When Heusler MnNi₂Sb in Fm3̄m is calculated with MS2, the magnetic moment per atom is 1.0 μB per atom. In experiments on it, the saturation moment per atom is 0.8175 μB (low-temperature magnetization).
We ran v2-sregTM on Al5P4Sb in I-4 and found that its directional harmonic mean hole mass ⟨1/mh*⟩⁻¹ is 0.362 m_0.
We ran AM05 on CrMn₂Ru in Fm3̄m (on the lattice of CrMn2Ni) (remark: doubtful) and found that its theoretical electronic band gap is 0.0 eV.
When B2 CoFe is calculated with HISS, the density of electronic states g(E) within roughly 0.2 eV on either side of the Fermi level is 0.117 states/eV per atom, the spin polarisation near the Fermi level is 92.35 % and the largest atomic spin magnetic moment is 3.415 μB. When CoFe (Pm-3m) is measured, the ordered moment is 2.9 μB (for Fe).
When Cs₂Cd₂SSe₂ in C2/m (on the lattice of Rb2Cd2SSe2) is calculated with optB88-vdW, the theoretical lowest direct bandgap is 1.441 eV.
We ran GGA-PBEsol on Lu₃TaN₄ in Cmmm and found that its Debye temperature ΘD from the average sound velocity is 519.0 K.
When NbRuP in F4̄3m is calculated with PET-OMat-S+D3(BJ) (machine-learned potential) (remark: without LO-TO splitting), the highest Γ-point phonon frequency is 283 cm^-1.
When BaAg₂HfS₄ in I222 is calculated with PET-OMat-S+D3(BJ) (machine-learned potential), the Debye temperature ΘD from the average sound velocity is 163.3 K.
When Li₂AuCuTe₂ in P6̄m2 is calculated with GGA-PBEsol, the V/N is 21 Å³/atom.
We ran r2SCAN+rVV10 on Ti₃S₂Se₃Te in P3m1 (+5.4% shear strain between [11-20] and [1-100]) (remark: without LO-TO splitting) and found that its highest Γ-point phonon frequency is 358 cm^-1.
We ran RS-DDH on Cd₃S₂Se in P4̄m2 and found that its theoretical lowest direct bandgap is 1.956 eV.
We ran r2SCAN+D3(BJ) on Ir4P4Te3S in R3 and found that its V/N is 18 Å³/atom.